Calculated properties

When orthorhombic Na₂PtTe₂(100) surface (space group No. 36) (7.8 Å film) is calculated with BEEF-vdW, the valence band maximum below the vacuum level is 4.64 eV.
We ran SevenNet-0 (machine-learned potential) on tetragonal K₂CdGeO₄ (space group No. 82) (remark: doubtful: it relaxed to a cell whose proportions differ from the given one's by over 8%) and found that its average volume per atom is 17.7 Å³/atom.
When tetragonal Sr₄InAu₃N₄ (space group No. 107) is calculated with GGA-PBEsol, the D(E) averaged from about 0.4 eV below to about 0.4 eV above E_F is 0.761 states/eV per atom.
When neutral As on the Ca site (10-fold site) in triclinic Ca₂Zn₂As₃ (space group No. 2) (28-atom cell, from the pure elements) is calculated with PBEsol+D3 (remark: doubtful: it includes the strain energy of another functional's geometry), the ΔE_f is 4.18 eV.
When rhombohedral Ti₂RhN(112̄0) surface (space group No. 166) (7.3 Å film) is calculated with HSE (remark: doubtful: it includes the strain energy of another functional's geometry), the γ_surf is 2.34 J m-2.
We ran r²SCAN+SOC on Zr on the Nb site in cubic Nb₃Mo₅ (space group No. 229) (1 in 12) (remark: doubtful: it includes the strain energy of another functional's geometry) and found that its substitution energy E_sub is 0.43 eV.
We ran r²SCAN+SOC on tetragonal AuCu₃(100) surface (space group No. 139) (3.7 Å film) (remark: doubtful) and found that its work function Φ is 4.88 eV.
We ran rVV10 on Pt on the Sn site in 4H-stannic sulfide (space group No. 186) (1 in 8) and found that its substitution energy E_sub is -0.10 eV.
When trigonal Ag₂Cu₅Al₅ (space group No. 156) is calculated with r²SCAN, the cell parameter a is 2.785 angstrom and the c is 25.36 angstrom.
When Ti on the vanadium site (4-fold site) in orthorhombic V₃C₂ (space group No. 63) (1 in 18) is calculated with GGA-PBEsol, the substitution energy E_sub is -0.07 eV.
We ran r²SCAN on trigonal TiV₂MoN₄ (space group No. 156) and found that its D(E) averaged from about 0.4 eV below to about 0.4 eV above E_F is 0.407 states/eV per atom.
We ran GGA-PBEsol on half-Heusler GdNiSb and found that its cell parameter a is 6.310 angstrom. In the lab, it shows a = 6.324 Å (powder).
When Lu on the Ba site in rhombohedral Ba₃NiO₄ (space group No. 167) (1 in 12) is calculated with vdW-DF2 (remark: doubtful: it includes the strain energy of another functional's geometry), the substitution energy E_sub is -0.44 eV.
We ran PET-OMat-S (machine-learned potential) on a neutral vacant Ir site in hexagonal W₂Ru₃Ir₃ (space group No. 187) (24-atom cell, from the pure elements) and found that its ΔE_f is 3.48 eV.
We ran SevenNet-0 (machine-learned potential) on a neutral Pd-on-Cu antisite (5-fold site) in La2PdCu3As4 (space group P-4m2) (30-atom cell, from the pure elements) and found that its ΔE_f is -0.74 eV.
We ran r²SCAN+D3(BJ) on hexagonal Y₂PdAs₂ (space group No. 186) and found that its average volume per atom is 21.6 Å³/atom.
When monoclinic AuRhGeSeS₃ (space group No. 12) is calculated with GW (G0W0 from r²SCAN), the computed band gap E_g is 0.92 eV.
We ran r²SCAN on neutral Sn on the Pd site (site 1 of 3) in tetragonal Sr₂Pd₄Sn₃As (space group No. 115) (30-atom cell, from the pure elements) and found that its ΔE_f is 1.03 eV.
We ran r²SCAN+rVV10 on trigonal Mn₉SiGe₂ (space group No. 164) and found that its net spin moment is 2.27 μB per atom.
We ran MACE-MPA-0 (machine-learned potential) on ZrCoNiZn (space group F-43m) and found that its bulk modulus K is 147 GPa.
We ran PET-OMAD-S (machine-learned potential) on Na3GaH6 (space group Fm-3m) and found that its single-crystal elastic constant C11 is 46.90 GPa, its single-crystal elastic constant C12 is 16.89 GPa, its single-crystal elastic constant C44 is -1.89 GPa and its highest zone-center phonon frequency of the computed cell is 1553 cm-1.
We ran PET-OMat-S (machine-learned potential) on orthorhombic Y₂AgSe (space group No. 63) and found that its frequency of the lowest Γ-point optical mode (negative values denote imaginary frequencies) is 45.94 cm-1.
We ran PET-OMat-S (machine-learned potential) on the (110) surface of Sr3CaZn2 (space group P4/mmm) (5.5 Å film) and found that its γ_surf is 0.39 J m-2.
We ran HSE on orthorhombic CuBSTe (space group No. 24) and found that its polycrystalline shear modulus in the Voigt-Reuss-Hill approximation is 44.60 GPa, its modulus of elasticity (Hill average) is 113.3 GPa, its ν_VRH is 0.270, its longitudinal sound speed in the polycrystalline material is 5.079 km/s, its transverse acoustic velocity v_T in polycrystalline form is 2.851 km/s and its Debye temperature Θ_D from the average sound velocity is 362.4 K.